{"compound": "Ag2Ti", "space_group": "P6/mmm, hexagonal", "system": "(10-11)-oriented surface, 11.1 Å film", "method": "rev-vdW-DF2", "remark": "doubtful: it includes the strain energy of another functional's geometry", "E_surf [J/m²]": 1.41}
{"compound": "GaNiPtRh", "space_group": "F-43m, cubic", "system": "(110)-oriented surface, 8.4 Å film", "method": "N12", "workfunction [eV]": 4.62}
{"compound": "BiRh4Sn3Sr2", "space_group": "P-4m2, tetragonal", "system": "neutral Sn vacancy defect (4-fold site), 30-atom cell", "method": "DFT (PBEsol)", "electronic density of states near the Fermi level (within about 0.4 eV) [states/eV per atom]": 0.609}
{"compound": "Ta3NbP4", "space_group": "Pmm2", "system": "neutral P vacancy (site 3 of 4), 32-atom cell", "method": "DFT (PBEsol)", "electronic density of states near the Fermi level (within about 0.4 eV) [states/eV per atom]": 0.298}
{"compound": "AgNiTi", "space_group": "I4mm, tetragonal", "system": "substitutional Au impurity at the Ni site, 1 in 9", "method": "HSE06 hybrid DFT", "electronic density of states near the Fermi level (within about 0.4 eV) [states/eV per atom]": 0.296}
{"compound": "CdHg2S3", "space_group": "I-4m2, tetragonal", "system": "neutral S vacancy defect (next to 2 Cd and 2 Hg), 30-atom cell", "method": "HSE06 hybrid DFT", "calculated largest energy gap near the Fermi level [eV]": 1.605, "calculated E_LUMO − E_HOMO [eV]": 1.605}
{"compound": "Cl3CsK2", "space_group": "Immm, orthorhombic", "system": "(010)-oriented surface, 6.6 Å film", "method": "HSE06 hybrid DFT", "calculated electronic band gap [eV]": 5.93}
{"compound": "AlAu4", "space_group": "Cmmm, orthorhombic", "system": "(010)-oriented surface, 19.5 Å film", "method": "HSE06 hybrid DFT", "remark": "doubtful: it includes the strain energy of another functional's geometry", "E_surf [J/m²]": 0.96}
{"compound": "ClI2InPb", "system": "two-dimensional crystal", "method": "sX-LDA", "calculated largest energy gap near the Fermi level [eV]": 2.417, "calculated E_LUMO − E_HOMO [eV]": 2.417}
{"compound": "As4La2Zn", "space_group": "P-4m2, tetragonal", "method": "vdW-DF", "electronic density of states near the Fermi level (within about 0.4 eV) [states/eV per atom]": 0.269}
{"compound": "FePt2Ta", "space_group": "P4/mmm, tetragonal", "system": "substitutional Zn impurity at the Fe site, 1 in 8", "method": "r2SCAN meta-GGA", "remark": "doubtful: it includes the strain energy of another functional's geometry", "energy of substitution [eV]": 0.58}
{"compound": "Al3Ga7", "space_group": "P-1, triclinic", "system": "substitutional Sn impurity at the Ga site (site 4 of 4), 1 in 28", "method": "SevenNet-0 (machine-learned potential)", "energy of substitution [eV]": 0.24}
{"compound": "RuAgSn4", "space_group": "Fmmm", "system": "As substituting for Sn, 1 in 16", "method": "HSE06 hybrid DFT", "electronic density of states near the Fermi level (within about 0.4 eV) [states/eV per atom]": 0.262}
{"compound": "LaRhNiGa2", "space_group": "P4/nmm", "system": "(100) surface, 8.5 Å film", "method": "r2SCAN meta-GGA", "workfunction [eV]": 3.85}
{"compound": "trirutile Bi2MgO6", "method": "PBE0-1/3", "calculated largest energy gap near the Fermi level [eV]": 2.838, "calculated E_LUMO − E_HOMO [eV]": 2.838, "measured": "band gap = 1.8 eV (powder, optical band gap)"}
{"compound": "Ba4Ca5Se3Te6", "space_group": "C2", "method": "r²SCAN+D4", "harmonic average of the effective mass of holes over crystal directions [m_e]": 0.438}
{"compound": "TiW2", "space_group": "I4/mmm, tetragonal", "method": "r2SCAN meta-GGA", "average volume per atom [Å³/atom]": 15.9}
{"compound": "BaO6Ru2Sr", "space_group": "Imm2, orthorhombic", "method": "MACE-MPA-0 (machine-learned potential)", "average volume per atom [Å³/atom]": 13.0}
{"compound": "Cl2NbSe2", "space_group": "P-1, triclinic", "method": "PET-OMat-S+D3(BJ) (machine-learned potential)", "average volume per atom [Å³/atom]": 23.1, "measured": "volume = 23.68 Å³/atom (diffraction)"}
{"compound": "CrCs2I6Li", "space_group": "P-3m1, trigonal", "system": "neutral Cs vacancy defect, 30-atom cell", "method": "DD-r²SCANH", "total spin magnetic moment of the cell [Bohr magnetons]": 10, "maximum local spin moment [Bohr magnetons]": 3.301}
{"compound": "CdHg2ZnS4", "space_group": "I-42m", "method": "DFT-LDA", "remark": "doubtful: it includes the strain energy of another functional's geometry", "heat of formation [eV per atom]": -0.52}
{"compound": "Ag4Al5Ni", "space_group": "Pm, monoclinic", "system": "substitutional In impurity at the Al site (site 1 of 5), 1 in 20", "method": "BEEF-vdW", "electronic density of states near the Fermi level (within about 0.4 eV) [states/eV per atom]": 0.310}
{"compound": "Hf2NiPdSi4", "space_group": "Pm, monoclinic", "system": "neutral Pd-on-Si antisite (site 3 of 4), 32-atom cell, from the pure elements", "method": "r²SCAN+rVV10", "ΔE_f [eV]": 0.32}
{"compound": "Ag7Cu2Ni3Sn4", "space_group": "Pm, monoclinic", "system": "substitutional Co impurity at the Cu site (next to 4 Ag, 4 Ni and 4 Sn), 1 in 4", "method": "WC", "electronic density of states near the Fermi level (within about 0.4 eV) [states/eV per atom]": 0.483, "spin polarization near the Fermi level [%]": -8.95, "total spin magnetic moment of the cell [Bohr magnetons]": 0.838, "maximum local spin moment [Bohr magnetons]": 0.830}